Ta2FePd9 (P4/mmm) was studied in r2SCAN, where its average volume per atom equals 15.0 Å³/atom.
HOPu (P4/nmm) was studied in r2SCAN, where its average volume per atom equals 14.1 Å³/atom.
Within r2SCAN, Mo3Nb4Re (Pmmm) is found to have an average volume per atom of 16.6 Å³/atom.
ordered RbW0.5Mo0.5N2 (I-4) was studied in r2SCAN, where its average volume per atom equals 19.4 Å³/atom.
Within r2SCAN, EuH6SrTc (F-43m) is found to have an average volume per atom of 12.0 Å³/atom.
EuFe2Br8 (C2/m) was studied in r2SCAN+U+rVV10, where its average volume per atom equals 33.1 Å³/atom.
Within r2SCAN+rVV10, Rb2AgRhBr6 (P-3m1) is found to have an average volume per atom of 30.6 Å³/atom.
Within r2SCAN, MoTaW (P3m1) is found to have an average volume per atom of 16.4 Å³/atom.
Within r2SCAN, AgAl4Cu8 (Pmm2) is found to have an average volume per atom of 13.2 Å³/atom.
IrOTi3 (Cmcm) was studied in r2SCAN, where its average volume per atom equals 13.4 Å³/atom.
Within r2SCAN+U+rVV10, I8Li5Mn (Cmmm) is found to have an average volume per atom of 29.4 Å³/atom.
Ce2CsCuS4 (Cmcm) was studied in r2SCAN+rVV10, where its average volume per atom equals 26.2 Å³/atom.
Au2Cu3Pt2 (C2/m) was studied in r2SCAN, where its average volume per atom equals 14.4 Å³/atom.
Within r2SCAN+rVV10, SrGaBi2 (P4/nmm) is found to have an average volume per atom of 30.3 Å³/atom.
Within r2SCAN, As2CaZr (R3m) is found to have an average volume per atom of 23.5 Å³/atom.
In the lab, CeInOS2 (P4/nmm) shows a volume of 20.14 Å³/atom (300 K, diffraction). Within r2SCAN, CeInOS2 (P4/nmm) is found to have an average volume per atom of 19.9 Å³/atom.
Fr2KNiF6 (I4/mmm) was studied in r2SCAN+U, where its average volume per atom equals 18.4 Å³/atom.
AcAlMoO6 (P312) was studied in r2SCAN, where its average volume per atom equals 13.3 Å³/atom.
Within r2SCAN, Cs2AgH3 (C2/c) is found to have an average volume per atom of 26.1 Å³/atom.
Experiment gives PbGeO3 (R-3) a volume of 17.08 Å³/atom (293 K, diffraction). Within r2SCAN, PbGeO3 (Pm-3m) is found to have an average volume per atom of 11.3 Å³/atom.
Within r2SCAN, C3La8N (P6_3mc) is found to have an average volume per atom of 26.3 Å³/atom.
CsS3V (P-1) was studied in r2SCAN+rVV10, where its average volume per atom equals 26.9 Å³/atom.
Bi2Er6Mn (P-62m) was studied in r2SCAN+rVV10, where its average volume per atom equals 27.3 Å³/atom.
Within r2SCAN, MnSn2Zr6 (P-62m) is found to have an average volume per atom of 22.1 Å³/atom.